Calculated properties

crystal; symmetry; case; theory; remark; result; measured
Si2GeC; P-4m2; -; DFT-LDA; -; bulk elastic modulus 127 GPa; -
LaRu2Al2B; P4/mmm; Pt-for-Ru substitution, 1/8 substitution; MACE-MPA-0 (machine-learned potential); -; energy of substitution -0.49 eV; -
Na2CoSnO4; C2/m; Sb-for-Co substitution, 1/4 substitution; r²SCAN; doubtful: it includes the strain energy of another functional's geometry; energy of substitution 2.83 eV; -
PtRhTe4; C2/m; -; PBE+D3(BJ); -; atomic volume 23.7 Å³/atom; -
Fe5Co2MnPtNi; Pm; -; GGA-PBEsol; -; maximum local spin moment 2.713 μ_B; -
NaBiCl4; C2/m; two-dimensional crystal, 2 layers thick; r²SCAN; -; computed band-gap energy 3.15 eV; -
MgCuO2; I4_1/amd; (001) surface plane, slab thickness = 4.5 Å; SevenNet-0 (machine-learned potential); -; surface energy per unit area 0.33 J/m²; -
SnSi3Ge4; I-42m; -; r²SCAN; -; "cell parameter a 5.686 Å; c-axis lattice parameter 11.35 Å; crystallographic density Dx 4.468 g/cm3; average distance from each atom to its closest neighbor 2.429 Å; mean separation ⟨d⟩ between silicon and its 4 closest neighbors 2.416 Å"; -
Al4AsP3; P-43m; -; PBEsol+D3(BJ); -; bulk elastic modulus 88 GPa; -
Cr2Si2TeS5; -; two-dimensional crystal; DFT-LDA; "not the ground state; doubtful"; ionization potential 5.61 eV; -
Nb2W2Al11Zn; Cm; dopants close together; r²SCAN; -; minimum distance between the two zinc atoms 2.765 Å; -
Zr3O; P6322; S substituting for O, 1 in 6; WC; doubtful: it includes the strain energy of another functional's geometry; energy of substitution 3.00 eV; -
InAl2Sb3; P3m1; (11-20) surface plane, slab thickness = 9.0 Å; AM05; -; CBM depth below vacuum 3.73 eV; -
RuCo3Al4; P4/mmm; (110) surface plane, slab thickness = 4.1 Å; GGA-PBEsol; -; surface energy per unit area 2.55 J/m²; -
HfPtS2Se2; Pm; -; vdW-DF-C09; -; "computed largest spacing between adjacent energy levels near the Fermi level 0.593 eV; computed energy gap between occupied and unoccupied states 0.593 eV"; -
BiSbSTe2; R3m; two-dimensional crystal, 2 layers thick; PBE+D3(BJ); doubtful; CBM depth below vacuum 5.45 eV; -
Li; -; (110) film, about 7 Å thick; DFT-LDA; -; electronic DOS in a window of about ±0.2 eV centered on the Fermi energy 0.528 states/eV per atom; -
YPtSb; F-43m; neutral Y self-interstitial, supercell of 48 atoms; GGA-PBE; -; maximum displacement of a host atom from its unrelaxed position 0.223 Å; -
CdZnO2; R3m; (11-20) surface plane, slab thickness = 6.9 Å; GGA-PBE; -; CBM depth below vacuum 4.81 eV; -
rock-salt TiN; Fm-3m; -; GGA-PBE; doubtful: it includes the strain energy of another functional's geometry; formation enthalpy -1.75 eV/atom; formation enthalpy = -337.9 kJ/mol (B1, 298.15 K)
ScInO3; R-3; (0001) surface plane, slab thickness = 4.8 Å; GGA-PBEsol; -; ionization potential 5.45 eV; -
YScCl6; R3; -; HSE; -; computed band-gap energy 5.49 eV; -
In2AsSb; P3m1; (11-20) surface plane, slab thickness = 9.0 Å; HSE; -; computed lowest direct band-gap energy E_dir 1.434 eV; InAs0.50Sb0.50 (alloy, zinc blende, F-43m): band gap = 0.11 eV (film, 5 K, magneto-infrared transmission)
HfZrO4; Pc; (010) surface plane, slab thickness = 5.0 Å; GGA-PBEsol; -; computed lowest direct band-gap energy E_dir 3.542 eV; -